Computed values

| Compound | Space group | System | Functional | V/N [Å3/atom] | lab value |
|---|---|---|---|---|---|
| W3MoSi2 | Fmm2 | +1% uniaxial strain along [100] | BEEF-vdW | 14.7 | - |
| Fe6GaTl | P4/mmm, No. 123 | +0.75% (001) biaxial strain | DFT (PBEsol) | 12.7 | - |
| CaPb3Ge2O8 | C2, No. 5 | uniaxially strained by -1% along [010] | PET-OMat-S (machine-learned potential) | 16.1 | - |
| AgInTe2 (silver indium telluride) | Pca21, No. 29 | - | DFT (r2SCAN) | 34.4 | AgInTe2 (I-42d): volume = 33.02 Å³/atom (diffraction) |
| In3Al2P3As2 | R3m | -2.4% biaxial strain in the (0001) plane | DFT (r2SCAN) | 23.7 | - |
| Pt4CoCuAl6 | I4/mmm, No. 139 | +0.5% (001) biaxial strain | DFT (r2SCAN) | 13.7 | - |
| Tl2TaCl2Br4 | C2/m, No. 12 | - | MACE-MPA-0 (machine-learned potential) | 32.7 | - |
| IrGe | Pnma | - | DFT (r2SCAN) | 15.6 | volume = 15.37 Å³/atom (diffraction) |
| FeNi9Li2 | P4/mmm, No. 123 | - | PET-OMat-S (machine-learned potential) | 10.8 | - |
| AcLaTl2Te3Se | Cm, No. 8 | Cm ordering, 50% unlike pairs | DFT (r2SCAN) | 38.4 | - |
| 1T-palladium diselenide | - | - | DFT (PBEsol) | 19.2 | PdSe2 (Pbca): volume = 21.20 Å³/atom (diffraction) |
| Sc2Ag2Cu2MgIn | P-4m2 | - | r2SCAN+SOC | 17.6 | - |